Calculated properties

DFT-PBE predicts that IrPt₃Si₄ (I4mm) has a calculated density of 12.68 g cm⁻³, a mean nearest-neighbour distance of 2.432 Å, a cell length a of 4.814 Å, a lattice parameter c of 10.06 Å and an average Ir-site bond length (6 nearest neighbors) of 2.509 Å. PET-OMat-S (machine-learned potential) predicts that InGaO₃ (R3̄) (-4.5% uniaxial strain along [11-20]) has a strain energy per atom of 14.52 meV/atom and a uniaxial stress (+ tensile, − compressive) of -8.485 GPa. PET-MAD-S 1.6 (machine-learned potential) predicts that SnPbSi₂P₂As₂ (Cm) (remark: doubtful: it relaxed to a cell whose proportions differ from the given one's by over 8%; without LO-TO splitting) has a maximum zone-center phonon frequency (no LO-TO splitting) of 379 1/cm. DFT-PBEsol predicts that LiMoSO (R3m) (at 15 GPa) has a volume of 10.5 A^3/atom. TPSS predicts that zinc-blende GaAs has a volume of 23.3 A^3/atom. In the lab, GaAs (F-43m) shows a volume of 22.59 Å³/atom (diffraction). PET-OMAD-S (machine-learned potential) gives w-BN (P63mc) (+1.6% biaxial strain in the (11-20) plane) a volume of 6.0 A^3/atom. Experimentally, unstrained BN (F-43m) has a volume of 5.91 Å³/atom (diffraction). DFT (LDA) predicts that B₆N₅P (Cm) has an electron effective mass m* of 0.44 mₑ. DFT-PBE predicts that Hf₂ZrSiO₈ (Pmm2) has a computed smallest valence-to-conduction band gap at the same k-point of 1.714 eV.